Simulation summary

compound  symmetry  system  measured  functional  remark  result
LaThTe₆  Amm2  -  -  r2SCAN  -  formation energy -1.2 eV per atom
Ca₄TeSe₃  R3m  -  -  r2SCAN+rVV10  -  lattice thermal conductivity along a at 300 K by the Boltzmann equation in r2SCAN 2.85 W/(m K); lattice thermal conductivity along b at 300 K by the Boltzmann equation in r2SCAN 2.85 W/(m K); lattice thermal conductivity along c at 300 K by the Boltzmann equation in r2SCAN 1.23 W/(m K); free path beyond which half of the heat is carried at 300 K by the Boltzmann equation in r2SCAN 10.9 nm; mean lattice thermal conductivity with one isotope of each element at 300 K by the Boltzmann equation in r2SCAN 2.34 W/(m K); share of the heat-carrying phonons' scattering that is by four-phonon collisions at 300 K by the Boltzmann equation in r2SCAN 12.4 %
Bi₄Te₅S  R3̄m  temperature: 600, bands: hse06, carriers: holes, doping: 19  -  derived from AMSET without the carriers' screening of phonons (r2SCAN's bands fitted to HSE06's, with spin-orbit coupling), and from the phonons' Boltzmann equation (r2SCAN+rVV10)  -  peak figure of merit with holes at 600 K for the lattice scaled from 300 K 0.49
tin hexathiohypodiphosphate  R3̄  -  -  HSE06  -  calculated least direct gap 2.38 eV
TiCoPt₂  P4/mmm  -  -  r2SCAN  -  formation energy -0.8 eV per atom
MgAlO(BO3)  Pnma  -  -  r2SCAN  -  static dielectric constant 8
Sr2Ti3O8  C2/m  -  -  HSEsol  -  formation energy -3.3 eV per atom
Ca2VN3  C2/c  -  -  HSE06  -  calculated least direct gap 2.82 eV
SiPN₃  P2₁  -  -  HSE06  -  calculated band gap 5.8 eV
Mg2GeO4  Fd-3m  -  shear modulus = 110 GPa (spinel, single crystal, 298 K)  r2SCAN  -  shear modulus 109 GPa; Young's modulus 271 GPa
Sr2YTaO6  P21/c  (11-1) surface  -  r2SCAN  -  surface energy 1.2 J/m²
Tl₂Cu₃(SeO₃)₆  P1̄  -  -  r2SCAN+U with independent particles and r2SCAN+U's gap, where absorption reaches 1 per μm  by direct transitions alone, 0.10 eV above the indirect gap  photon energy at which absorption reaches 1 per μm 2.20 eV
SrSi6N8  Imm2  -  volume = 11.64 Å³/atom (diffraction)  r2SCAN  -  volume 12 Å³ per atom
La₆CoTl₂  Amm2  gap: HSE06  -  r2SCAN+rVV10, with independent particles  -  thickness for an optical density of 3 at 193 nm 56 nm; film's refractive index n at 193 nm 1.01; film's extinction coefficient k at 193 nm 2.02
β-Ga2O3  C2/m  -  -  HSE06 with spin-orbit coupling where it matters, at 300 K  -  density-of-states mass of the holes in HSE06 7.45 mₑ
HfGeTe  P4/nmm  -  -  r2SCAN  -  ratio of the second-greatest to the greatest of the three principal plasma energies 1; share of sunlight that a flat surface absorbs 51 %; transmittance of daylight through a film 10 nm thick 26 %; plasmonic quality −ε1/ε2 at 633 nm 0.00; reflectance at 633 nm 43 %; contrast of the reflectance between polarisations at 633 nm 4 points